Simulation summary

Zn3Cd3S5Se (P1) (on the lattice of Mg3Zn3S5Se) was studied in HSE, where its theoretical band gap equals 2.73 eV.

Within rVV10, TaSn2S6 (R-3) is found to have a volume of 23.3 Å³ per atom.

K2MnGeF6 (R-3) (spins parallel) was studied in AM05, where its volume equals 15.5 Å³ per atom.

Within r²SCAN, ordered In0.75Al0.25P (R-3m) (remark: doubtful) is found to have a density of states within about 0.2 eV of the Fermi level of 0.441 states/eV per atom.

Within r²SCAN, Cr6AlSi (P4/mmm) (remark: doubtful) is found to have an elastic constant C13 of 62.68 GPa, an elastic constant C33 of 249.9 GPa, an elastic constant C44 of 106.1 GPa, a largest spin moment on one atom of 2.436 μB, a Poisson's ratio (Hill average) of 0.189 and a longitudinal speed of sound in a polycrystal of 6.401 km/s.

Within r²SCAN, L12 PdCu3 (Pm-3m) is found to have an elastic constant C44 of 81.30 GPa, a Poisson's ratio (Hill average) of 0.358, a longitudinal speed of sound in a polycrystal of 4.909 km/s, a transverse speed of sound in a polycrystal of 2.309 km/s and an elastic Debye temperature of 334.5 K. Experiment gives PdCu3 (Fm-3m) a Debye temperature of 323 K (calorimetric, disordered).

Zr2FeAl3 (P63/mmc) was studied in GGA-PBEsol (remark: not the ground state), where its volume equals 16.2 Å³ per atom.

Within HSE06+D3, C5H5NO3S (P21/c) (at 1.5 GPa) (remark: doubtful) is found to have a hole mass (harmonic mean over directions) of 6.758 m_e.

Within SOGGA11, hafnium(IV) nitride (C2/m) is found to have a volume of 13.2 Å³ per atom. Experiment gives Hf3N4 (I-43d) a volume of 10.75 Å³/atom (diffraction).

Within GGA-PBEsol, Ni4Pt4Cu (I4/mmm) is found to have a density of states within about 0.2 eV of the Fermi level of 1.635 states/eV per atom, a spin polarisation near the Fermi level of -52.36 % and a largest spin moment on one atom of 0.632 μB.

Within PET-OMat-S (machine-learned potential), Ag2CuAl (P4/mmm) is found to have a shear modulus (Hill average) of 25.71 GPa, a Young's modulus (Hill average) of 70.99 GPa, an elastic constant C11 of 111.8 GPa, an elastic constant C12 of 90.84 GPa, an elastic constant C13 of 94.76 GPa and an elastic constant C33 of 109.0 GPa.

Y4Co3Zn (Pmm2) (+0.5% biaxial strain in the (010) plane) was studied in PBEsol+DMFT, where its largest lasting moment of a d shell in the paramagnet equals 0.347 μB, its largest instantaneous moment of a d shell equals 1.462 μB and its mass enhancement of the quasiparticles equals 1.350.

CrVZrN3 (P3m1) (+1.5% biaxial strain in the (0001) plane) was studied in r²SCAN, where its density of states within about 0.2 eV of the Fermi level equals 0.450 states/eV per atom, its spin polarisation near the Fermi level equals 53.11 % and its largest spin moment on one atom equals 2.581 μB.

SnHg3S4 (P-43m) was studied in GGA-PBEsol, where its theoretical smallest direct gap equals 0.965 eV.

Cs2UO2Cl4 (C2/m) (+4.5% biaxial strain in the (010) plane) was studied in r²SCAN, where its static dielectric constant equals 7.2.

As2S2Se (R-3m) (+1.5% biaxial strain in the (0001) plane, other dimensions held) was studied in DFT-LDA, where its hole mass (harmonic mean over directions) equals 0.637 m_e.